DFT results

[r2SCAN] BaMn2As2 [I4/mmm]: largest atom-resolved magnetic moment = 3.94 Bohr magnetons, magnetic polarization J = 0.00 T, min(E_non-FM) − EFM = -441 meV per magnetic atom; vs experiment: ordered moment = 3.88 μB (tetragonal ThCr2Si2-type, for Mn, 10 K, neutron powder diffraction)
[r2SCAN] Fe3Co3Zn2 [Amm2]: largest atom-resolved magnetic moment = 2.95 Bohr magnetons, magnetic polarization J = 1.64 T, abs((N_↑ − N_↓)/(N_↑ + N_↓)) at EF = 35 %, min(E_non-FM) − EFM = 189.6 meV per magnetic atom
[r²SCAN+rVV10] Zn3Fe2In4Te12 [I-42m]: largest atom-resolved magnetic moment = 3.43 Bohr magnetons, magnetic polarization J = 0.00 T, min(E_non-FM) − EFM = -398 meV per magnetic atom
[r2SCAN] Zn3MnVN4 [Cmc2_1]: largest atom-resolved magnetic moment = 3.41 Bohr magnetons, magnetic polarization J = 0.05 T, abs((N_↑ − N_↓)/(N_↑ + N_↓)) at EF = 3 %, min(E_non-FM) − EFM = -129.4 meV per magnetic atom
[r²SCAN+U] SrLa2MnO6 [Pnma] (remark: the magnetic order is undecided): largest atom-resolved magnetic moment = 2.54 Bohr magnetons, magnetic polarization J = 0.00 T, min(E_non-FM) − EFM = 0.0 meV per magnetic atom
[r2SCAN] MnNb2N3 [C2/m]: largest atom-resolved magnetic moment = 3.86 Bohr magnetons, magnetic polarization J = 0.00 T, abs((N_↑ − N_↓)/(N_↑ + N_↓)) at EF = 0.00 %, min(E_non-FM) − EFM = -99 meV per magnetic atom
[r²SCAN+U+rVV10] AgFeO(SeO3) [Pnma]: largest atom-resolved magnetic moment = 3.84 Bohr magnetons, magnetic polarization J = 0.00 T, min(E_non-FM) − EFM = -90 meV per magnetic atom
[r2SCAN] MoCoPt2 [C2/m] (remark: the magnetic order is undecided): largest atom-resolved magnetic moment = 2.11 Bohr magnetons, magnetic polarization J = 0.41 T, abs((N_↑ − N_↓)/(N_↑ + N_↓)) at EF = 23 %, min(E_non-FM) − EFM = 0.0 meV per magnetic atom
[r2SCAN] V16Zn3Sn5 [P4/mmm]: largest atom-resolved magnetic moment = 1.63 Bohr magnetons, magnetic polarization J = 0.00 T, abs((N_↑ − N_↓)/(N_↑ + N_↓)) at EF = 0.00 %
[r²SCAN+rVV10] NiIr2S4 [Fd-3m]: largest atom-resolved magnetic moment = 0.68 Bohr magnetons, magnetic polarization J = 0.00 T, abs((N_↑ − N_↓)/(N_↑ + N_↓)) at EF = 0.00 %, min(E_non-FM) − EFM = -19.5 meV per magnetic atom
[HSE06] NaBaTaReO6 [P6_3mc]: largest atom-resolved magnetic moment = 1.18 Bohr magnetons, magnetic polarization J = 0.00 T
[r2SCAN] Fe2PdAg [P4/mmm] (remark: the magnetic order is undecided): largest atom-resolved magnetic moment = 3.17 Bohr magnetons, magnetic polarization J = 1.24 T, abs((N_↑ − N_↓)/(N_↑ + N_↓)) at EF = 38 %, min(E_non-FM) − EFM = 0.0 meV per magnetic atom